PBEsol+SOC predicts that HfPd₂Co (P4/mmm, no. 123) has a calculated bandgap energy of 0.00 eV.
DFT (r2SCAN) gives ZnPb₄Te₂Se₃ (Cm, no. 8) a calculated bandgap energy of 0.72 eV.
DFT (LDA) gives In₆AlAs₂Bi₅ (Cm, no. 8) a calculated bandgap energy of 0.00 eV.
DFT (LDA) gives Au₂CdPbS₃Te (Cm, no. 8) a calculated bandgap energy of 0.00 eV.
HSE03+SOC gives BaLuP₂O₈ (P3̄m1, no. 164) (biaxial ε∥ = +1%, (0001) plane) a calculated bandgap energy of 0.00 eV.
AM05 predicts that Rb₄ZnCdPbSn (Cm, no. 8) has a calculated bandgap energy of 0.16 eV.
rev-vdW-DF2 predicts that CuAsSeTe (R3̄m, no. 166) (remark: doubtful: the gap is so narrow that the bands may be crossed or inverted) has a calculated bandgap energy of 0.12 eV.
mBEEF gives GaSH (P1, no. 1) a calculated bandgap energy of 2.87 eV.
N12 predicts that ordered Ti₀.₂₅Zr₀.₇₅S₀.₂₅Se₁.₇₅ (P3m1, no. 156) (remark: doubtful: the gap is so narrow that the bands may be crossed or inverted) has a calculated bandgap energy of 0.03 eV.
r2SCAN+SOC gives KYbBr₃ (Pm3̄m, no. 221) (+1.5% biaxial strain in (111), no Poisson relaxation) (remark: 4f levels left out) a calculated bandgap energy of 4.45 eV.
B3PW91 gives HgGaCl4 (P-1) (at 1 GPa) a calculated bandgap energy of 4.20 eV.
HSE06@PBE gives ordered Sn₀.₅Ge₀.₅Bi₂Te₄ (Cm, no. 8) (remark: doubtful: the k-points may have missed a band edge, or a crossing of bands) a calculated bandgap energy of 0.28 eV.
hybrid DFT (HSE06) predicts that GeIn₄STe₆ (P3̄m1, no. 164) has a calculated bandgap energy of 0.00 eV.
HSE03 gives ordered Ge₀.₈₇₅Si₀.₁₂₅ (P4̄m2, no. 115) a calculated bandgap energy of 0.72 eV.
ωB97X gives AlB2N2P (P3m1) (at 2 GPa) a calculated bandgap energy of 5.62 eV.
DFT-PBEsol gives 1T-palladium diselenide (P3̄m1, no. 164) (ε_[0001] = -2.4%, uniaxial) a calculated bandgap energy of 0.00 eV. Experiment gives unstrained PdSe2 (Pbca) a band gap of 0.4 eV (thermal gap).
BEEF-vdW predicts that K₂SnHfSe₄ (P2/m, no. 10) (P2/m ordering, 46% unlike pairs) (remark: doubtful: the gap is so narrow that the bands may be crossed or inverted) has a calculated bandgap energy of 0.12 eV.
HSE06@PBE predicts that aluminum tetraoxycarbide (Al₄CO₄) (Cmc2₁, no. 36) (ε_[001] = +1.5%, uniaxial) has a calculated bandgap energy of 5.06 eV.
HSE06+D3(BJ) predicts that Se₃Te₂ (Cc, no. 9) has a calculated bandgap energy of 1.40 eV. Experiment gives Te0.4Se0.6 (alloy, P3121) a band gap of 1.25 eV (film, transmittance and reflectance).
DD-RSH-CAM predicts that ordered RbCuS₀.₅Te₀.₅ (Amm2, no. 38) (ε_[010] = +3%, uniaxial) has a calculated bandgap energy of 3.48 eV.
hybrid DFT (HSE06) predicts that NbPd₆Cu (Amm2, no. 38) (biaxial ε∥ = +3%, (010) plane) has a calculated bandgap energy of 0.00 eV.
hybrid DFT (HSE06) predicts that Sn₂Si₄GeC (Pm, no. 6) (1.5 GPa) has a calculated bandgap energy of 0.00 eV.
HSE06+D3(BJ) gives C₂₈H₁₂F₄N₄O₂S₂ (P1̄, no. 2) (4 GPa) a calculated bandgap energy of 0.76 eV.
hybrid DFT (HSE06) predicts that Ba₂LaRuO₆ (R3̄, no. 148) (ε_[0001] = +3%, uniaxial) has a calculated bandgap energy of 2.24 eV.
mBJ gives Zn₂Hf₂GeO₈ (C2/m, no. 12) a calculated bandgap energy of 4.40 eV.
HLE17 gives GeSi4C5 (P3m1) (on the lattice of SnSi4C5) a calculated bandgap energy of 2.48 eV.
DFT (LDA) gives ZnGaSiN₃ (Cc, no. 9) a calculated bandgap energy of 2.96 eV.
hybrid DFT (HSE06) gives cadmium aluminate (CdAl₂O₄) (P2₁/m, no. 11) (biaxial ε∥ = -2%, (001) plane) a calculated bandgap energy of 4.07 eV.
hybrid DFT (HSE06) predicts that LaMnGe (P4/nmm) (-1% uniaxial strain along [001]) has a calculated bandgap energy of 0.00 eV.
GW (G0W0@r2SCAN) predicts that ordered In₀.₄Ga₀.₆P₀.₈As₀.₂ (Cm, no. 8) (6 GPa) has a calculated bandgap energy of 1.94 eV.
HISS predicts that silicon diselenide (SiSe₂) (C222₁, no. 20) has a calculated bandgap energy of 3.26 eV. When SiSe2 (phase not stated) is measured, the band gap is 2.4 eV.
DFT-PBEsol predicts that Mg₂SnZnSe₄ (C2/m, no. 12) has a calculated bandgap energy of 0.00 eV.